SnSbAs (P3m1) by r²SCAN+rVV10 -> imaginary dielectric function ε2 (interband only) at 3 eV 3.8, imaginary dielectric function ε2 (interband only) at 5 eV 1.8
Ba2Pt4SnSb3 (P-4m2) by r²SCAN -> mass density 10.5 g/cm³
TiCuAl (P-62m) by r²SCAN -> σ_abs/V for a small spherical nanoparticle in water at λ = 400–700 nm 16 μm²/μm³, σ_abs/V for a small spherical nanoparticle in water at λ = 700–1350 nm 3.9 μm²/μm³
RaBi2O6 (P-31m, trigonal) by r²SCAN+SOC -> spin-orbit-induced spin splitting in the valence band 0.00 meV, spin-splitting parameter α of the valence band 0.00 eV Å, spin-splitting energy ΔE (CB) 0.00 meV, conduction-band spin-splitting coefficient α 0.00 eV Å
USbAs (P4/nmm, tetragonal) by r²SCAN -> unscreened free-electron (Drude) plasma energy 2.40 eV, energy of the lowest plasmon mode 16.77 eV, solar absorptance of an opaque sample 44 %, luminous transmittance T_lum for a 10 nm thin film 25 %, average interband ε₂ between 800 and 2500 nm 35
Cm2SiO4(CO3) (P-1, triclinic) by r²SCAN shifted to the HSE06 gap -> index of refraction at 589 nm for light polarized 15° from the c-axis 1.81, n(589 nm) at 26° from the b axis 1.88, refractive index at 589 nm for light polarized at 39° to a 1.89
KCu(HSeO3)2Cl (P2/c) by r²SCAN -> conduction-band density-of-states effective mass 13 m₀, effective DOS Nc (T = 300 K) 1.2e+21 per cm³, energy of the next same-spin conduction band above the lowest conduction band 2.57 eV, hole effective mass mh* 2.3 m₀, mh* (DOS) 6.4 m₀, effective DOS Nv (T = 300 K) 4.1e+20 per cm³
Hf2Se3 (C2/m, monoclinic) by r²SCAN -> closest Hf–Se contact distance 2.63 Å
NaTaCl6 (P21/c, monoclinic) by r²SCAN+rVV10 -> K0 14 GPa
GdPS (Pnma, orthorhombic) by r²SCAN -> V/N 20.6 Å³ per atom; vs expt.: volume 20.23 Å³/atom (diffraction)
URhPO (P4/nmm) by r²SCAN -> magnetic moment 0.57 μB/atom
Pd2RuSe2 (Ibam, orthorhombic) by r²SCAN -> unscreened free-electron (Drude) plasma energy 2.03 eV, lowest unscreened intraband plasma energy over electric-field directions 1.74 eV, energy of the lowest plasmon mode 20.82 eV, solar absorptance of an opaque sample 46 %, luminous transmittance T_lum for a 10 nm thin film 21 %, hyperbolic bandwidth 0.00 eV